Computed values

aluminum oxide Al₂O₃ (No. 8), neutral oxygen-site vacancy (V(O)) (2-fold site), 30-site supercell
functional: TASK
calculated widest gap near the Fermi level: 5.713 eV
calculated gap between filled and empty levels: 5.713 eV
observed: undoped Al2O3 (α, R-3c): band gap 8.8 eV (direct)

C₆Si₅Sn (No. 8)
functional: LDA
calculated widest gap near the Fermi level: 2.002 eV
calculated gap between filled and empty levels: 2.002 eV

Hg₆SeTe₅ (No. 3), substitutional cadmium impurity at the mercury site (Cd(Hg)) (site 3 of 4), 1/12 substitution
functional: LC-ωPBE
calculated widest gap near the Fermi level: 5.661 eV
calculated gap between filled and empty levels: 5.661 eV

rubidium sodium actinium iodide RbNa₂AcI₆ (No. 146), neutral iodine-site vacancy (V(I)) (3-fold site), 30-site supercell
functional: HSE06
calculated widest gap near the Fermi level: 3.085 eV
calculated gap between filled and empty levels: 0.894 eV
net spin moment of the cell: 1 μB
largest spin moment on one atom: 0.129 μB

S₃Sb₂Sc₂Se₃ (No. 160), substitutional chlorine impurity at the sulfur site (Cl(S)) (site 1 of 3), 1/12 substitution
functional: HSE06+D3(BJ)
calculated widest gap near the Fermi level: 1.315 eV
calculated gap between filled and empty levels: 0.000 eV

KLiCd3O4 (Cm), S substituting for O (site 1 of 4), 1 in 12
functional: PBEsol
calculated widest gap near the Fermi level: 0.765 eV
calculated gap between filled and empty levels: 0.765 eV

CdMgSTe (No. 25), substitutional antimony impurity at the tellurium site (Sb(Te)), 1/8 substitution
functional: HSE06
remark: doubtful
calculated widest gap near the Fermi level: 0.817 eV

Ge₈S₃Se₃Te₂ (No. 8), substitutional aluminum impurity at the germanium site (Al(Ge)) (site 2 of 6), 1/16 substitution
functional: LDA
remark: doubtful
calculated widest gap near the Fermi level: 0.307 eV

rh-In₂O₃, substitutional scandium impurity at the indium site (Sc(In)), 1/16 substitution
functional: PBEsol
calculated widest gap near the Fermi level: 1.379 eV
calculated gap between filled and empty levels: 1.379 eV
observed: undoped In2O3 (corundum type, R-3c): band gap 3.0 eV (approximate)

GeSi₃ (No. 115), substitutional arsenic impurity at the germanium site (As(Ge)) (site 1 of 2), 1/12 substitution
functional: HSE06
calculated widest gap near the Fermi level: 0.829 eV
calculated gap between filled and empty levels: 0.000 eV

potassium nickel oxide K₃NiO₂ (No. 136), neutral oxygen self-interstitial (Oᵢ), 24-site supercell
functional: PBE0
remark: doubtful
calculated widest gap near the Fermi level: 1.874 eV

LiTaO3 (P-1), F substituting for O (site 2 of 3), 1 in 18
functional: r2SCAN0
calculated widest gap near the Fermi level: 4.264 eV
calculated gap between filled and empty levels: 2.520 eV
net spin moment of the cell: 1 μB
largest spin moment on one atom: 0.223 μB
observed: undoped LiTaO3 (R3c): band gap 4.64 eV (optical absorption edge)